DFT results

Within DD-RSH-CAM, orthorhombic silver aluminum sulfide (Pna2₁) is found to have a calculated minimum direct band gap of 4.043 eV. Experimentally, AgAlS2 (I-42d) has a band gap of 3.13 eV (single crystal, room-temperature gap). triclinic C₁₀H₁₈Br₂N₄S₂Sn (P1̄) (uniaxial strain ε = +2.4% along [010]) was studied in HISS (remark: doubtful: the cells may differ in a second way, such as a distortion that only some of them made, so their differences needn't come from the stated change), where its calculated minimum direct band gap equals 5.019 eV and its hole effective mass (harmonic mean over directions) equals 3.018 m_e. Within HSE06, trigonal Cd₄Pb₂SSe₅ (P3m1) is found to have a calculated minimum direct band gap of 1.946 eV and a hole effective mass (harmonic mean over directions) of 1.258 m_e. Within LDA, triclinic C₆H₈N₃O₅Re (P1̄) is found to have a calculated minimum direct band gap of 2.972 eV. Within r2SCAN, monoclinic BiS₆ScY₂ (C2/m) (fixed Y₂LuScS₆ cell) is found to have a calculated minimum direct band gap of 0.730 eV. orthorhombic BiF₅N₂ (Immm) (fixed SbN₂F₅ cell) was studied in TASK, where its calculated minimum direct band gap equals 3.640 eV. hexagonal tungsten disulfide (P6̄m2) was studied in DSH, where its calculated minimum direct band gap equals 2.434 eV. Experiment gives WS2 (P63/mmc) a smallest direct gap of 2.0 eV (300 K, A exciton transition energy, exciton binding not added). Within PBE0-1/3, trigonal CdMgO₆Zn₄ (P3m1) is found to have a calculated minimum direct band gap of 3.222 eV. triclinic C₆H₆B₂F₂O₄ (P1̄) was studied in HSE06+D3, where its calculated minimum direct band gap equals 4.128 eV. tetragonal Br₂HK (I4/mcm) (under +3% shear between [001] and [100]) was studied in GW (G0W0 from r²SCAN), where its calculated minimum direct band gap equals 6.962 eV. tetragonal yttrium oxytelluride (I4/mmm) ((110) plane strained biaxially by +1%) was studied in HSE06, where its calculated minimum direct band gap equals 2.975 eV and its hole effective mass (harmonic mean over directions) equals 0.415 m_e. Within HSE06, molybdenum trioxide-II (P2₁/m) (under +4.5% shear between [100] and [010]) is found to have a calculated minimum direct band gap of 4.121 eV and a median photon energy hν for optical transitions of 7.115 eV. As measured, MoO3 (orthorhombic alpha-MoO3, Pnma) has a smallest direct gap of 3.2 eV (nanostructure, diffuse reflectance spectroscopy).